## rock-salt RbI (Fm-3m)
HSE06 results
calculated minimum direct energy gap: 4.696 eV
measured: band gap 6.0 eV (rocksalt, 80 K, direct, Γ15(3/2)-Γ1 interband threshold, optical absorption)

## AuNaTe₄ (P2/c)
PBE results
calculated minimum direct energy gap: 0.790 eV

## ordered Hf₀.₅Zr₀.₅O₂ (C2/m), cell parameters taken from HfTiO₄
PBEsol results
calculated minimum direct energy gap: 4.414 eV

## MgC₂ (I4/mmm)
HSE06@PBE results
calculated minimum direct energy gap: 4.766 eV

## BaBrI (P3m1)
GW (G0W0 from LDA) results
calculated minimum direct energy gap: 5.691 eV
measured: BaBrI (Pnma): band gap 5.58 eV (measured exciton peak)

## BAlN₂ (P4̄m2)
GW (G0W0 from PBE) results
calculated minimum direct energy gap: 4.474 eV

## Pb2ZrSnO6 (Cm)
PBE results
calculated minimum direct energy gap: 2.446 eV

## Cs₂NaLaCl₆ (P4/mmm)
TPSS results
calculated minimum direct energy gap: 4.058 eV

## CdSnO3 (C2/m), -2.4% uniaxial strain along [010]
r²SCAN results
calculated minimum direct energy gap: 1.236 eV
measured: unstrained CdSnO3 (Pnma): band gap 3.0 eV (powder)

## Ag₂S (Pn3̄m)
PBEsol+D3 results
calculated minimum direct energy gap: 1.554 eV
measured: Ag2S (monoclinic phase I (distorted anti-PbCl2 type), P21/c): band gap 0.9 eV (synchrotron IR transmission)

## CSi₅N₈ (I4̄), -1% [001] uniaxial strain
LDA results
calculated minimum direct energy gap: 2.495 eV

## ordered Ga₁.₅Al₀.₅O₃ (Cm), +1.5% strain along the [001] axis, no transverse cell relaxation
PBEsol results
calculated minimum direct energy gap: 2.222 eV
measured: Ga1.5Al0.5O3 (alloy, monoclinic beta, C2/m): band gap 5.15 eV (film, XPS energy loss onset)

## rutile SnO2 (P42/mnm), +1% biaxial strain in the (001) plane
HSE06@PBE results
calculated minimum direct energy gap: 2.622 eV
measured: unstrained SnO2 (rutile, P42/mnm): band gap 3.8 eV (powder, UV-vis-NIR diffuse reflectance)

## beta-SnSe (Cmcm)
rVV10 results
remark: doubtful
calculated minimum direct energy gap: 0.554 eV
measured: SnSe (orthorhombic, Pnma): smallest direct gap 1.2 eV (300 K)

## B4N3P (Imm2)
LDA results
calculated minimum direct energy gap: 1.272 eV

## B1 KBr
GW (G0W0 from PBE) results
calculated minimum direct energy gap: 7.167 eV
measured: band gap 7.4 eV

## RbAuSe (Cmcm), biaxially strained by +1.6% in the (100) plane
HSE06@PBE results
calculated minimum direct energy gap: 2.811 eV

## P-AuBr
GW (G0W0 from PBE) results
calculated minimum direct energy gap: 2.544 eV

## ordered ZnS₀.₅Se₀.₅ (R3m)
PBE0@PBE results
calculated minimum direct energy gap: 3.315 eV

## Sb4S3Te3 (R3m)
HSE06 results
remark: doubtful: the step to a band edge, which was taken from another method's bands, may not hold here
calculated minimum direct energy gap: 0.245 eV

## TaO₂F (P4₂/mmc)
PBE results
calculated minimum direct energy gap: 2.477 eV
measured: TaO2F (Pm-3m): optical gap 4.1 eV (powder, diffuse reflectance)

## CsAlSiO₄ (Pna2₁)
HSE06 results
calculated minimum direct energy gap: 6.448 eV

## Pb2HfTiO6 (P4/mmm), started as Pmmm
PBEsol0 results
calculated minimum direct energy gap: 3.505 eV

## ZnIn2Se4 (I-4)
HSE06 results
calculated minimum direct energy gap: 1.948 eV
measured: smallest direct gap 1.82 eV (thiogallate, 300 K, optical)